First-principles data

monoclinic Cr$_{3}$S$_{4}$ was studied in HSE (remark: not the ground state), where its net magnetic moment μ equals 1.43 μ_B/atom. CoVO2F4 (P31) was studied in PBE+U, where its net magnetic moment μ equals 0.17 μ_B/atom. Within PBE+U, KMnF5 (Cmce) is found to have a net magnetic moment μ of 0.43 μ_B/atom. Within rSCAN, VTeClBr (Imm2) is found to have a net magnetic moment μ of 0.46 μ_B/atom. As measured, unstrained CoPd (Fm-3m) has a saturation moment per atom of 1.16 μB (extrapolated to 0 K and infinite field, magnetic induction). Within vdW-DF, intermetallic CoPd (P4/mmm) ((001) biaxial strain, ε$_{∥}$ = +2%, ε$_{⊥}$ = 0) is found to have a net magnetic moment μ of 1.10 μ_B/atom. Experiment gives Ni3Al (Pm-3m) a saturation moment per atom of 0.0563 μB (magnetization measurement). Within LAK, gamma′-Ni3Al (Pm-3m) is found to have a net magnetic moment μ of 0.26 μ_B/atom. Within GGA-PBEsol, CoGa2O4 (Fd-3m) (on the lattice of MnGa2O4) is found to have a net magnetic moment μ of 0.00 μ_B/atom. Within rev-vdW-DF2, InFeSeTe (P3m1) is found to have a net magnetic moment μ of 0.53 μ_B/atom. Within r²SCAN, the barium iron tin oxide BaFe$_{2}$SnO$_{6}$ (P4/mmm) is found to have a net magnetic moment μ of 0.75 μ_B/atom. Within r²SCAN, the titanium vanadium phosphide TiVP$_{2}$ (Imm2) is found to have a net magnetic moment μ of 0.20 μ_B/atom. Within r²SCAN, the gold nickel lead oxide Au$_{10}$NiPb$_{3}$O$_{12}$ (C2) is found to have a net magnetic moment μ of 0.08 μ_B/atom. Within GGA-PBE, the manganese iridium silicide Mn$_{2}$IrSi$_{2}$ (Pnnm) is found to have a net magnetic moment μ of 1.06 μ_B/atom. the cobalt zinc oxide CoZnO$_{2}$ (P3m1) (biaxial ε$_{∥}$ = +1.5%, (0001) plane) was studied in LDA+U (remark: not the ground state), where its net magnetic moment μ equals 0.75 μ_B/atom. Within PBE+D3(BJ), the hafnium zirconium vanadium selenide Hf$_{2}$ZrVSe$_{8}$ (P$\bar{3}$m1) (lattice parameters set to Hf$_{2}$ZrVS$_{8}$ values) is found to have a net magnetic moment μ of 0.09 μ_B/atom. intermetallic Fe$_{2}$PdMn (P3m1) (biaxial ε$_{∥}$ = -1%, (0001) plane) was studied in GGA-PBEsol (remark: not the ground state; doubtful), where its net magnetic moment μ equals 0.46 μ_B/atom. VMnFe4 (P-6m2) (+3% biaxial strain in the (0001) plane) was studied in r²SCAN (remark: doubtful), where its net magnetic moment μ equals 1.81 μ_B/atom. Experimentally, FeCoPdNi (alloy, Fm-3m) has a saturation moment per atom of 1.453 μB (50 K, isothermal magnetization). intermetallic FeCoPdNi (P4mm) was studied in GGA-PBE, where its net magnetic moment μ equals 1.38 μ_B/atom. Mn2Te3 (R-3c) (+0.8% biaxial strain in the (0001) plane) was studied in LDA, where its net magnetic moment μ equals 0.00 μ_B/atom. Within GGA-PBE, FeRuP (Amm2) is found to have a net magnetic moment μ of 0.70 μ_B/atom. intermetallic Fe$_{6}$GaBi (P$\bar{6}$m2) was studied in r²SCAN+rVV10, where its net magnetic moment μ equals 1.99 μ_B/atom. Measurements on VCo2Al (Fm-3m) find a saturation moment per atom of 0.487 μB (Heusler). Heusler VCo$_{2}$Al was studied in LDA, where its net magnetic moment μ equals 0.49 μ_B/atom. intermetallic GdLaPd$_{4}$ (F$\bar{4}$3m) (biaxial ε$_{∥}$ = -1%, (001) plane) was studied in GGA-PBEsol, where its net magnetic moment μ equals 1.17 μ_B/atom. the cesium lithium chromium fluoride Cs$_{2}$LiCr$_{3}$F$_{12}$ (R$\bar{3}$m) was studied in r²SCAN, where its net magnetic moment μ equals 0.50 μ_B/atom. the barium iridium cobalt oxide Ba$_{3}$Ir$_{2}$CoO$_{9}$ (P6$_{3}$/mmc) was studied in PBE+U, where its net magnetic moment μ equals 0.00 μ_B/atom. In experiments on Fe1.5Co1.5Si (alloy, Fm-3m), the saturation moment per atom is 1.405 μB (1.8 K, SQUID magnetometry). the iron cobalt silicide Fe$_{3}$Co$_{3}$Si$_{2}$ (R3m) was studied in r²SCAN, where its net magnetic moment μ equals 1.38 μ_B/atom. LiNiO2 (C2/m) (+4.5% biaxial strain in the (100) plane, other dimensions held) was studied in GGA-PBEsol, where its net magnetic moment μ equals 0.25 μ_B/atom. the barium yttrium nickel oxide Ba$_{2}$YNi$_{3}$O$_{7}$ (Pmmm) was studied in PBE+U, where its net magnetic moment μ equals 0.39 μ_B/atom. Within GGA-PBE, the copper platinum iron oxide CuPt$_{2}$FeO$_{4}$ (C2/m) (biaxial ε$_{∥}$ = +3%, (010) plane) is found to have a net magnetic moment μ of 0.16 μ_B/atom. RbK2Mn2F7 (I4/mmm) (+0.5% biaxial strain in the (001) plane) was studied in vdW-DF (remark: not the ground state), where its net magnetic moment μ equals 0.83 μ_B/atom. Ca3Sc2Mn17Ge8 (Amm2) was studied in GGA-PBE, where its net magnetic moment μ equals 0.97 μ_B/atom. MnGeN$_{2}$ (manganese germanium nitride) (P3m1) ((0001) biaxial strain, ε$_{∥}$ = +2%, ε$_{⊥}$ = 0) was studied in GGA-PBEsol (remark: not the ground state), where its net magnetic moment μ equals 0.72 μ_B/atom. the manganese vanadium oxide MnVO$_{4}$ (Cmmm) was studied in LDA, where its net magnetic moment μ equals 0.51 μ_B/atom.